Simulation summary

r²SCAN+SOC run on indium monoselenide, 2D slab finished: hole effective mass mh* harmonically averaged over directions = 5.343 m_e
HSE06 run on Ba₂O₆ScTa (P4/mmm, no. 123), P4/mmm atomic arrangement with 33% mixed pairs finished: computed band gap Eg = 2.39 eV [observed: Ba2O6ScTa (Fm-3m): band gap = 4.66 eV (powder, diffuse reflectance)]
PBE+D3(BJ) run on SSe₃W₂ (P2/m, no. 10), +2% equibiaxial strain in (001), other strain components zero finished: ⟨dNN⟩ = 2.484 angstrom, smallest first-neighbour distance of sulfur = 2.418 angstrom, d_max from S to its first coordination shell = 2.427 angstrom
vdW-DF2 run on C15 CaPt₂ (Fd-3m, no. 227) finished: density of states N(E) averaged over approximately EF ± 0.2 eV = 0.686 states/eV per atom, Hill-averaged shear modulus GH = 39.74 GPa, Hill-averaged Young's modulus = 105.6 GPa, elastic constant C11 = 140.4 GPa, elastic constant C12 = 83.89 GPa, elastic constant C44 = 49.94 GPa
HSE06@PBE run on lithium formate monohydrate (LiCH₃O₃) finished: computed smallest direct gap = 7.347 eV
PBE run on HgS₆Se₂Zn₇ (Cm, no. 8) finished: conduction-band effective mass = 0.13 m_e
PBE run on Fe2SnSi (P-6m2), on the lattice of Fe2SnGe finished: computed band gap Eg = 0.00 eV
LDA run on awaruite (FeNi₃), -3% (001) biaxial strain finished: DOS at EF = 0.783 states/eV per atom, Fermi-surface average of vF = 3.026 10⁵ m/s, spin polarisation in the vicinity of the Fermi level = -60.21 %, maximum local spin moment = 2.781 μ_B [observed: unstrained FeNi3 (Pm-3m): ordered moment = 3 μB (for Fe, ordered alloy, approximate value, neutron scattering)]